tetragonal Rb$_{2}$BaIrO$_{4}$ (P$\bar{4}$m2); SevenNet-0 (machine-learned potential); average volume per atom: 19.9 Å³/atom
VZn3 (P63/mmc); PBEsol; average volume per atom: 13.5 Å³/atom [experiment: VZn3 (Pm-3m): volume = 14.24 Å³/atom (diffraction)]
CaMn2O3 (Cmmm); r2SCAN; average volume per atom: 12.4 Å³/atom
hexagonal ordered Mg$_{6}$ZnIn$_{1.5}$Ga$_{0.5}$ (P$\bar{6}$); r2SCAN; average volume per atom: 20.9 Å³/atom
B2 AgCd, under biaxial strain of +1.5% in the (001) plane; WC; average volume per atom: 18.2 Å³/atom [experiment: unstrained AgCd (Pm-3m): volume = 18.46 Å³/atom (diffraction)]
orthorhombic C$_{5}$H$_{6}$IN$_{3}$O$_{2}$ (P2$_{1}$2$_{1}$2$_{1}$), external pressure of 1 GPa; HSE06+D3(BJ); average volume per atom: 11.3 Å³/atom [experiment: C5H6IN3O2 (P212121) at ambient pressure: volume = 12.28 Å³/atom (173 K, diffraction)]
MnNi2Al5 (I4/mmm); PBEsol; average volume per atom: 13.0 Å³/atom
CoNi3Se4 (P-43m), -0.5% biaxial strain in the (110) plane; LDA; average volume per atom: 16.8 Å³/atom
rhombohedral Ni$_{3}$In$_{2}$Se$_{2}$ (R$\bar{3}$m); PBEsol; average volume per atom: 16.6 Å³/atom
monoclinic ordered Al$_{0.25}$In$_{0.125}$Ga$_{0.625}$As$_{0.875}$Sb$_{0.125}$ (Pm), -1% strain applied along the [001] axis; PBEsol; average volume per atom: 24.2 Å³/atom
monoclinic C$_{24}$H$_{12}$ (coronene) (P2$_{1}$/c); r²SCAN+D3(BJ)-ATM; average volume per atom: 9.6 Å³/atom [experiment: volume = 9.85 Å³/atom (diffraction)]
cubic USn$_{3}$ (Pm$\bar{3}$m); rVV10 (remark: not the ground state; doubtful); average volume per atom: 25.9 Å³/atom [experiment: volume = 24.38 Å³/atom (diffraction)]
Sr3Al2SnGe (Imm2); PET-OMat-S (machine-learned potential); average volume per atom: 30.4 Å³/atom
tetragonal Nb$_{2}$Pt (I4/mcm); SevenNet-l3i5 (machine-learned potential); average volume per atom: 18.1 Å³/atom
trigonal TiTa$_{6}$Nb$_{2}$ (P$\bar{3}$m1); PET-OMat-S (machine-learned potential); average volume per atom: 18.2 Å³/atom
monoclinic Li$_{7}$Mn$_{5}$O$_{12}$ (P2/m); PBEsol; average volume per atom: 8.1 Å³/atom
rhombohedral Ga$_{4}$AlN$_{2}$As$_{3}$ (R3m), -1% strain applied along the [1$\bar{1}$00] axis; PBEsol; average volume per atom: 17.6 Å³/atom
orthorhombic Rh$_{4}$CuAl$_{3}$ (Pmmm); r2SCAN; average volume per atom: 13.1 Å³/atom
orthorhombic ScAgHfS$_{4}$ (Imma), -3% strain applied along the [010] axis; r2SCAN; average volume per atom: 21.6 Å³/atom
tetragonal MoCo$_{4}$Cu (I422); PBEsol; average volume per atom: 11.9 Å³/atom
monoclinic Cd$_{3}$Hg$_{2}$ZnTe$_{6}$ (Cm), under biaxial strain of +1.5% in the (001) plane; PET-MAD-S 1.6 (machine-learned potential); average volume per atom: 34.7 Å³/atom
zinc-blende ZnS (F-43m); Stillinger-Weber (force field); average volume per atom: 19.7 Å³/atom [experiment: volume = 19.09 Å³/atom (diffraction)]
triclinic C$_{3}$H$_{5}$N$_{9}$ (P$\bar{1}$), under biaxial strain of +3% in the (001) plane; rVV10; average volume per atom: 10.0 Å³/atom [experiment: unstrained C3H5N9 (P-1): volume = 9.92 Å³/atom (150 K, diffraction)]
Li7NbO6 (R3), +2% biaxial strain in the (11-20) plane; PBEsol; average volume per atom: 9.4 Å³/atom